Calculated properties

| Compound | Symmetry | Case | Functional | Remark | top zone-centre optical mode [cm⁻¹] | measured |
|---|---|---|---|---|---|---|
| ScN | P-6m2, no. 187 | - | DFT-r2SCAN | without LO-TO splitting | 336 | ScN (Fm-3m): highest zone-centre phonon 340.7 cm⁻¹ (film, spectroscopic ellipsometry) |
| Mg3RhAg2 | P4/mmm, no. 123 | - | DFT (LDA) | without LO-TO splitting | 316 | - |
| CaZr2Ir2 | I4/mmm, no. 139 | - | HISS | without LO-TO splitting | 243 | - |
| Fr5HBr4 | I4/m | - | PET-MAD-S 1.6 (machine-learned potential) | without LO-TO splitting | 265 | - |
| Al2BP2As | I-4m2 | +2% uniaxial strain along [100] | DFT-r2SCAN | without LO-TO splitting | 632 | - |
| C40 VSi2 | P6222, no. 180 | strained +0.75% in shear between [11-20] and [1-100] | SevenNet-l3i5 (machine-learned potential) | without LO-TO splitting | 398 | - |
| CaWSe4 | I41/a, no. 88 | - | PET-MAD-S 1.6 (machine-learned potential) | without LO-TO splitting | 316 | - |
| CsMgCuSe2 | Cmme, no. 67 | - | DFT-PBEsol | without LO-TO splitting | 335 | - |
| monoclinic Cu2GeS3 | - | (001) biaxial strain, ε = +1.5% | DFT-r2SCAN | without LO-TO splitting | 384 | - |
| LaTi3 | P-6m2, no. 187 | - | SevenNet-l3i5 (machine-learned potential) | without LO-TO splitting | 211 | - |
| K2YBiTe4 | P2/m, no. 10 | - | DFT-r2SCAN | without LO-TO splitting | 165 | - |
| CaAl2S4 | R-3m | - | HSE06+D3(BJ) | without LO-TO splitting | 611 | - |
| Cs3NbO4 | Imm2, no. 44 | - | DFT-PBEsol | without LO-TO splitting | 816 | - |
| TiSnPtS6 | P3m1, no. 156 | strained +3.6% in shear between [1-100] and [11-20] | r²SCAN+D3(BJ) | without LO-TO splitting | 381 | - |
| Ba2SrTi3O9 | P3m1, no. 156 | - | MACE-MPA-0 (machine-learned potential) | without LO-TO splitting | 782 | - |
| V5Cr | P4/mmm, no. 123 | - | PET-OMat-S (machine-learned potential) | without LO-TO splitting | 283 | - |
| InBiO3 | R-3 | at 2 GPa | DFT-r2SCAN | without LO-TO splitting | 559 | - |
| beta-ZrSi | Cmcm | - | DFT-r2SCAN | without LO-TO splitting | 400 | - |
| HfZr2S5Se | P3m1, no. 156 | - | r²SCAN+D3(BJ) | without LO-TO splitting | 349 | - |
| AlIn3P4 | P-43m | -2% uniaxial strain along [111] | DFT-PBEsol | without LO-TO splitting | 407 | - |
| MgAcSnBr | R-3m, no. 166 | - | SevenNet-0+D3(BJ) (machine-learned potential) | without LO-TO splitting | 207 | - |
| cubic Cs2ZrI6 | - | - | DFT-PBEsol | without LO-TO splitting | 180 | - |
| FeB-type HfSi | - | - | MACE-MPA-0 (machine-learned potential) | without LO-TO splitting | 358 | - |
| ordered Ge0.625Si0.375 | Amm2, no. 38 | - | DFT-PBEsol | without LO-TO splitting | 457 | - |
| AlB3P2As2 | P3m1, no. 156 | (0001) biaxial strain, ε = +1% | DFT-PBEsol | without LO-TO splitting | 728 | - |
| Cu4Al3GaGe4 | I4mm | - | DFT-r2SCAN | without LO-TO splitting | 320 | - |
| W | Pm-3n | +1.2% biaxial strain in the (110) plane | DFT-PBEsol | without LO-TO splitting | 250 | - |
| HgAlSBr | P3m1, no. 156 | fixed HgAlSCl cell | vdW-DF3-opt2 | without LO-TO splitting | 503 | - |
| SiGe4C | P3m1, no. 156 | uniaxial strain ∥ [1-100]: +1.5% | DFT-HSE06 | without LO-TO splitting | 659 | - |
| Na2Ge2O5 | C2/m, no. 12 | - | DFT-PBEsol | without LO-TO splitting | 852 | - |
| ZnCd2C3N6 | C2/m | -1% biaxial strain in the (010) plane | r²SCAN+D3(BJ)-ATM | without LO-TO splitting | 2067 | - |
| ScCo2Sn | Fm-3m | - | DFT (LDA) | without LO-TO splitting | 271 | - |